6H-Ba4Ta2O9 [P6_3/m, #176], Bi_{Ta} defect, on 1 of 4 sublattice sites | optB88-vdW | theoretical widest gap near the Fermi level 2.435 eV | theoretical gap between filled and empty levels 2.435 eV
gadolinium zinc oxide Gd2ZnO4 [C2/m, #12], Li_{Zn} defect, on 1 of 4 sublattice sites | HSE06 hybrid DFT | theoretical widest gap near the Fermi level 2.868 eV | theoretical gap between filled and empty levels 1.754 eV | net spin moment of the cell 55 μB | largest spin moment on one atom 6.927 μB
hexagonal mercuric oxide, Ti_{Hg} defect, on 1 of 12 sublattice sites | DD-r2SCANH | theoretical widest gap near the Fermi level 2.277 eV | theoretical gap between filled and empty levels 2.277 eV; vs measured: undoped HgO (Pnma): band gap = 1.9 eV (powder)
SrHfO3 [Pnma], Mn substituting for Hf, 1 in 8 | DD-r2SCANH | theoretical widest gap near the Fermi level 4.087 eV | theoretical gap between filled and empty levels 4.087 eV | net spin moment of the cell 3 μB | largest spin moment on one atom 2.862 μB; vs measured: SrHfO3 (Pnma): band gap = 6.1 eV (film, spectroscopic ellipsometry)
magnesium lead sulfide MgPb2S3 [Immm, #71] | DSH | theoretical widest gap near the Fermi level 1.238 eV | theoretical gap between filled and empty levels 1.238 eV
strontium yttrium gold selenide SrYAuSe3 [Cmcm, #63], Lu_{Y} defect, 25% Lu-doped | DD-r2SCANH+SOC | theoretical widest gap near the Fermi level 2.261 eV | theoretical gap between filled and empty levels 2.261 eV
scandium indium gallium oxide ScInGa2O6 [Cm, #8], N_{O} defect (next to 3 Ga), on 1 of 18 sublattice sites | DFT (PBEsol) | theoretical widest gap near the Fermi level 1.097 eV | theoretical gap between filled and empty levels 1.097 eV
sodium scandium bismuth oxide NaSc2BiO6 [R3, #146], neutral Na_{Bi} defect, 40-site supercell | HSE06 hybrid DFT (remark: doubtful) | theoretical widest gap near the Fermi level 1.278 eV